{"formula": "Ba3 O8 Sr3 Ti1", "sg": "C2/m", "xc": "r2SCAN", "E_f [eV atom⁻¹]": -2.99}
{"formula": "Au1 In1 Zr1", "sg": "P63mc", "xc": "LDA", "remark": "doubtful: it includes the strain energy of another functional's geometry", "E_f [eV atom⁻¹]": -0.51}
{"formula": "LiYF4", "sg": "I41/a", "case": "(001) surface, 5.3 Å film", "xc": "HSE06", "EA [eV]": 1.43}
{"formula": "Ga2 Mg3 Pd1 Y3", "sg": "P31m", "xc": "r2SCAN+SOC", "mean density of states in a window of roughly ±0.4 eV centred on EF [states/eV per atom]": 0.670}
{"formula": "(100)-oriented Pd4 Sn1 surface", "sg": "Fdd2", "case": "9.6 Å thick layer", "xc": "HISS", "remark": "doubtful: the cells may differ in a second way, such as a distortion that only some of them made, so their differences needn't come from the stated change", "mean density of states in a window of roughly ±0.2 eV centred on EF [states/eV per atom]": 0.323}
{"formula": "K1 Rb1 S4 Sb2", "sg": "C2", "xc": "r2SCAN", "E_f [eV atom⁻¹]": -0.88}
{"formula": "Cu1 Ga1 Mg3 Pd1 Y3", "sg": "P-6", "xc": "PBEsol", "mean density of states in a window of roughly ±0.4 eV centred on EF [states/eV per atom]": 0.730}
{"formula": "NbCu2", "sg": "P63/mmc", "case": "(10-10) surface, 4.2 Å film", "xc": "HSE06", "mean density of states in a window of roughly ±0.2 eV centred on EF [states/eV per atom]": 0.287}
{"formula": "D03 Fe3Ga", "case": "substitutional Ag impurity at the Ga site, 1/8 substitution", "xc": "r2SCAN", "unit-cell parameter a [Å]": 5.823, "mean dopant-site bond length (CN = 8) [Å]": 2.559, "relative change in volume per atom [%]": 1.490}
{"formula": "Cs1 H2 Rb1", "sg": "Cmmm", "case": "at a (110) biaxial strain of +1.2%", "xc": "PBEsol0", "computed maximum bandgap in the neighbourhood of the Fermi energy [eV]": 3.979, "computed HOMO-LUMO energy gap ΔEHL [eV]": 3.979}
{"formula": "scandium orthovanadate", "sg": "Cmcm", "case": "substitutional Nb impurity at the vanadium site, 1/6 substitution", "xc": "GW (G₀W₀@PBEsol)", "computed maximum bandgap in the neighbourhood of the Fermi energy [eV]": 5.481, "computed HOMO-LUMO energy gap ΔEHL [eV]": 5.481, "lab value": "undoped ScVO4 (I41/amd): optical gap 3.49 eV (77 K, lowest band of the luminescence excitation spectrum)"}
{"formula": "(100)-oriented Ge1 Ni5 surface", "sg": "C2/m", "case": "7.4 Å thick layer", "xc": "PBEsol", "electron work function [eV]": 4.57}
{"formula": "K1 La1 O6 Ti2", "sg": "Imm2", "xc": "WC", "computed maximum bandgap in the neighbourhood of the Fermi energy [eV]": 1.910, "computed HOMO-LUMO energy gap ΔEHL [eV]": 1.910}
{"formula": "Tl2RuCl2Br4", "sg": "C2/m", "case": "(001) surface, 11.7 Å film", "xc": "PBEsol", "total magnetic moment per atom [μB per atom]": 0.22}
{"formula": "Nb2GaC MAX phase", "sg": "P63/mmc", "case": "F substituting for C, 1 in 8", "xc": "r2SCAN", "mean density of states in a window of roughly ±0.4 eV centred on EF [states/eV per atom]": 0.374}
{"formula": "HfZr2NbN4", "sg": "P4/mmm", "xc": "HSE06", "remark": "doubtful: it includes the strain energy of another functional's geometry", "E_f [eV atom⁻¹]": -1.63}
{"formula": "(10-10)-oriented Ca1 Sn2 Te3 surface", "sg": "P-3m1", "case": "3.9 Å thick layer", "xc": "PBEsol", "surface energy γ [J/m²]": 0.46}
{"formula": "Cu2ZrS3", "sg": "P21/m", "case": "sheet, 2 layers", "xc": "LDA", "remark": "doubtful: the cells may differ in a second way, such as a distortion that only some of them made, so their differences needn't come from the stated change", "ionization potential [eV]": 5.40}
{"formula": "Mn1 V3 Zr2", "sg": "R-3m", "case": "substitutional Nb impurity at the Zr site, 1/8 substitution", "xc": "r2SCAN", "unit-cell parameter a [Å]": 5.260, "c-axis length [Å]": 11.77, "mean dopant-site bond length (CN = 16) [Å]": 3.008, "relative change in volume per atom [%]": -1.084}
{"formula": "(110)-oriented Al1 Co1 Hf1 Ir1 surface", "sg": "F-43m", "case": "6.5 Å thick layer", "xc": "HSE06", "remark": "doubtful: it includes the strain energy of another functional's geometry", "surface energy γ [J/m²]": 2.32}
{"formula": "Ag3 Mg4 Rh2", "sg": "P-3m1", "xc": "TM", "mean density of states in a window of roughly ±0.4 eV centred on EF [states/eV per atom]": 0.311}
{"formula": "As1 Ga2 In1 N2", "sg": "Imm2", "xc": "vdW-DF3-opt2", "mean density of states in a window of roughly ±0.2 eV centred on EF [states/eV per atom]": 0.143}
{"formula": "Ba2SrAl2As4", "sg": "C2/m", "case": "(010) surface, 8.3 Å film", "xc": "HSE06", "computed smallest valence-to-conduction band gap at the same k-point [eV]": 0.503}
{"formula": "(110)-oriented Ag1 In8 surface", "sg": "I4/mmm", "case": "13.9 Å thick layer", "xc": "r2SCAN+SOC", "surface energy γ [J/m²]": 0.36}